We ran DFT-HSE06 on CaTi2O4-type MgAl2O4 and found that its computed band gap is 7.13 eV.
When KAu3S2 (space group R-3m, #166) is calculated with HSEsol, the computed band gap is 2.19 eV.
We ran DD-r2SCANH with spin-orbit coupling on LiAuF4 (space group C2/m, #12) and found that its computed band gap is 6.80 eV.
We ran HSEsol on Na3Ba2SrP3 (space group P-62m, #189) and found that its computed band gap is 0.85 eV.
We ran DFT-PBE on Li10Be2O7 (space group P-1, #2) and found that its computed band gap is 4.56 eV.
When CsB2F7 (space group P-1, #2) is calculated with r2SCAN0, the computed band gap is 11.51 eV.
When TlHgF3 (space group R3c, #161) is calculated with DFT-HSE06, the computed band gap is 3.84 eV.
We ran r2SCANh on CsBi2O3I (space group R3m, #160) and found that its computed band gap is 3.61 eV.
We ran DFT-r2SCAN on Rb2MgI4 (space group I4/mmm, #139) and found that its computed band gap is 3.20 eV.
We ran an optimally tuned hybrid with spin-orbit coupling on CaHgO2 (space group R-3m, #166) and found that its computed band gap is 4.46 eV.
We ran DFT-PBE on Na2S2O6 (space group P21/c) and found that its computed band gap is 4.87 eV.
When GdPt2Ga5 (space group Immm, #71) is calculated with DFT-r2SCAN, the computed band gap is 0.00 eV.
When KPbCl5 (space group R32, #155) is calculated with DFT-HSE06, the computed band gap is 2.71 eV.
When W2Cl6F (space group P42/mmc, #131) is calculated with r2SCAN+U, the computed band gap is 1.34 eV.
We ran DFT-HSE06 on Rb2HgBr4 (space group P21/m, #11) and found that its computed band gap is 3.39 eV.
We ran DFT-HSE06 on Lu2HfO4F2 (space group P-3m1, #164) and found that its computed band gap is 6.40 eV.
When AgBiI4 (space group Imma, #74) is calculated with DFT-HSE06, the computed band gap is 1.85 eV. Experiment gives AgBiI4 (rudorffite, hexagonal setting, R-3m) a band gap of 1.72 eV (powder, UV-vis diffuse reflectance).
We ran DFT-r2SCAN on NaYSe2 (space group P2/m, #10) and found that its computed band gap is 1.36 eV.
When Si3O4Br2Cl2 (space group I-4) is calculated with DD-r2SCANH with spin-orbit coupling, the computed band gap is 9.07 eV.
We ran r2SCAN+U on Ag2RuVO6 (space group R-3, #148) and found that its computed band gap is 0.69 eV.
We ran DFT-HSE06 on Li4NbS2Cl3 (space group R-3m, #166) and found that its computed band gap is 1.37 eV.
When Pb2S5O6(SO4) (space group P1, #1) is calculated with DFT-PBE, the computed band gap is 3.08 eV.
We ran DFT-HSE06 on HgZnSiS4 (space group I-4) and found that its computed band gap is 2.96 eV.
We ran DFT-r2SCAN on Lu2Ni6Zn11 (space group R-3m, #166) (non-spin-polarized) and found that its computed band gap is 0.00 eV.